Computed values

| Formula | Symmetry | Method | Remark | Result | measured |
|---|---|---|---|---|---|
| NdCrGe3 | P63/mmc | r2SCAN | - | interband ε2 (0.5 eV) 37; interband ε2 (0.75 eV) 26; interband ε2 (1 eV) 25; interband ε2 (1.25 eV) 23; interband ε2 (1.5 eV) 26; interband ε2 (2 eV) 27 | - |
| NaAuP2 | C2/c | HSE06 | - | calculated band gap 0.57 eV | - |
| rock-salt yttrium bismuthide | - | r2SCAN+rVV10 | - | bulk modulus 60 GPa | - |
| Cs2BiBr5 | Pnma | r2SCAN+rVV10 shifted to the HSE06 gap | - | onset of direct absorption at 1 per μm 3.88 eV; calculated onset above band gap 0.00 eV; onset of direct absorption at 10 per μm 3.96 eV; direct absorption at 589 nm 0.00 per μm; efficiency of an ideal solar cell 0.5 μm thick by direct absorption 0.1 % | - |
| C18H20N2S2 | P-1 | r2SCAN+rVV10 | - | volume 9.2 Å³ per atom | volume = 10.04 Å³/atom (298 K, diffraction) |
| KCuSe3 | C2/c | r2SCAN+rVV10 | - | colour CIELAB (L*) 61; colour CIELAB (a*) 4; colour CIELAB (b*) 2; colour CIELAB (C*) 4 | - |
| rubidium zinc phosphate (RbZnPO4) | P21 | r2SCAN shifted to the HSE06 gap | - | onset of direct absorption at 1 per μm 6.67 eV; calculated onset above band gap 0.96 eV; onset of direct absorption at 10 per μm 7.46 eV; direct absorption at 589 nm 0.00 per μm; efficiency of an ideal solar cell 0.5 μm thick by direct absorption 0.0 % | - |
| Cs2S2O3·H2O | C2/m | r2SCAN | - | distance to the next valence band 0.00 eV | - |
| Fr2Mg2Te3 | C2/m | HSE06 | - | calculated least direct gap 2.33 eV; calculated band gap with spin-orbit coupling 2.17 eV; calculated least direct gap with spin-orbit coupling 2.20 eV | - |
| LiCeSn2 | Cmcm | r2SCAN | - | electrons per atom (filled shells, Sn 5p) 2.9; band centre from the Fermi level (filled shells, Sn 5p) -2.51 eV | - |
| BaMgGaSn2 | I-4m2 | r2SCAN | - | quadrupole coupling size (Mg) 3.17 MHz; highest NQR line (Mg) 0.950 MHz; field gradient Vzz (Ga) -0.30 ×10²¹ V/m²; field gradient's asymmetry (Ga) 0.00; quadrupole coupling size (Ga) 1.22 MHz; highest NQR line (Ga) 0.611 MHz | - |
| Sc6Rh5Al | Immm | r2SCAN | - | reflectance (450 nm) 32 %; reflectance (550 nm) 38 %; reflectance (633 nm) 51 %; reflectance (650 nm) 54 % | - |
| HfRh4Zn3 | P4/mmm | r2SCAN | - | interband ε2 (3 eV) 15; interband ε2 (5 eV) 8.0 | - |
| C12H17N3O2S | P-1 | r2SCAN+rVV10 | - | volume 9.1 Å³ per atom | - |
| BaAgGaSn2 | I-4m2 | r2SCAN | - | plasma frequency 3.22 eV; rms Fermi velocity 6.49 ×10⁵ m/s; resistivity times mean free path 32.7 ×10⁻¹⁶ Ω m²; lowest plasma frequency 2.74 eV; highest plasma frequency 3.44 eV; resistivity times mean free path along best axis 29.2 ×10⁻¹⁶ Ω m² | - |
| K5H4Cl | R-3m | r2SCAN | - | mean Bader basin volume (K) 23.9 Å³; mean Bader basin volume (H) 22.3 Å³; mean Bader basin volume (Cl) 36.6 Å³ | - |
| NaH2AsO4·H2O | P212121 | r2SCAN | - | electrons per atom (filled shells, H 1s) 0.4; band centre from the valence band top (filled shells, H 1s) -5.86 eV; electrons per atom (filled shells, As 4s) 0.6; band centre from the valence band top (filled shells, As 4s) -8.30 eV; electrons per atom (filled shells, As 4p) 1.2; band centre from the valence band top (filled shells, As 4p) -4.25 eV | - |
| CsTa(AsO4)2 | C2/m | r2SCAN | - | electron mass (along b) 0.63 m_e; electron mass (along a) 0.91 m_e | - |
| C8H8Cd2N16 | P21/c | r2SCAN+rVV10 shifted to the HSE06 gap | - | refractive index at 589 nm (at 3° from c) 1.73; refractive index at 589 nm (along b) 1.88; refractive index at 589 nm (nearly perpendicular to the bc plane) 2.32 | - |
| VI3 | C2/c | r2SCAN+U+rVV10 | - | electron mass (along b) 13 m_e; electron mass (along [101]) 34 m_e | - |
| Y3PtAu2In3 | P-62m | r2SCAN | metallic, and in good metals electrons carry most of the heat | bulk over shear modulus 2.10; longitudinal sound speed 4.06 km/s; transverse sound speed 2.19 km/s; mean sound speed 2.45 km/s; Debye temperature 258 K; minimum lattice thermal conductivity 0.59 W/(m K) | - |
| AcHTe | P-6m2 | r2SCAN+rVV10 shifted to the HSE06 gap | - | onset of direct absorption at 1 per μm 2.97 eV; calculated onset above band gap 0.21 eV; onset of direct absorption at 10 per μm 3.41 eV; direct absorption at 589 nm 0.00 per μm; efficiency of an ideal solar cell 0.5 μm thick by direct absorption 4.5 % | - |
| Ga2SbS4 | I4/m | r2SCAN+rVV10 | - | electron mass (in the ab plane) 7.4 m_e; electron mass (along c) 12 m_e | - |
| Ca2Rh2In3 | C2/m | r2SCAN | - | elastic constant (C11) 88.8 GPa; elastic constant (C12) 51.4 GPa; elastic constant (C13) 48.4 GPa; elastic constant (C22) 120 GPa; elastic constant (C23) 79.9 GPa; elastic constant (C33) 109 GPa | - |